Simulation summary

At the Tersoff (force field) level, ordered Ge₀.₂Si₀.₈ (space group R3m, rhombohedral) (ε_biax = -1.5% in the (0001) plane) shows a volume of 20.1 Å³ per atom.

According to GGA-PBEsol, AuAg (space group Pmmn, orthorhombic) has a volume of 16.8 Å³ per atom.

According to GGA-PBE, ZnSiO3 (space group C2/m) (-1.6% biaxial strain in the (010) plane) has a volume of 9.6 Å³ per atom. Experimentally, unstrained ZnSiO3 (C2/c) has a volume of 11.05 Å³/atom (diffraction).

According to PET-OMat-S (machine-learned potential), MgBe₂P₂ (space group P-3m1, trigonal) has a volume of 14.3 Å³ per atom.

At the DFT-LDA level, LaLuO₃ (lanthanum lutetium oxide) (space group P3m1, trigonal) shows a volume of 13.9 Å³ per atom.

At the PET-OMat-S (machine-learned potential) level, SnO₂ (tin(IV) oxide) (space group I4/m, tetragonal) (-1.6% uniaxial strain parallel to [001]) shows a volume of 15.6 Å³ per atom. When unstrained SnO2 (P42/mnm) is measured, the volume is 11.91 Å³/atom (diffraction).

At the MACE-MPA-0 (machine-learned potential) level, MoRu (space group P4/mmm, tetragonal) shows a volume of 15.0 Å³ per atom.

According to TPSS, Pt (platinum) has a volume of 15.3 Å³ per atom. Experiment gives it a volume of 15.08 Å³/atom (diffraction).